Compound & Symmetry & System & Method & Remark & Result & measured \\
\hline
C28H20N2O2S2 & P21/c & - & rVV10 & - & volume 9.8 Å^3/atom & volume 10.08 Å³/atom (123 K, diffraction) \\
ordered NiGe0.5Si0.5 & P21/m, #11 & - & r²SCAN & - & lattice parameter along the a axis 5.232 angstrom; b 3.366 angstrom; c lattice constant 5.724 angstrom; density 7.186 g cm⁻³; average nearest-neighbor distance ⟨d_NN⟩ 2.292 angstrom; β (conventional cell) 90.05 degrees & - \\
LaCo2Zn2 & I4/mmm & - & DFT-LDA & - & DOS within ~0.2 eV of E_F 0.721 states/eV per atom & - \\
Sc2GeTe & P3m1 & P3m1 order with 38% unlike pairs & HSE & doubtful: it includes the strain energy of another functional's geometry & formation energy -1.07 eV atom⁻¹ & - \\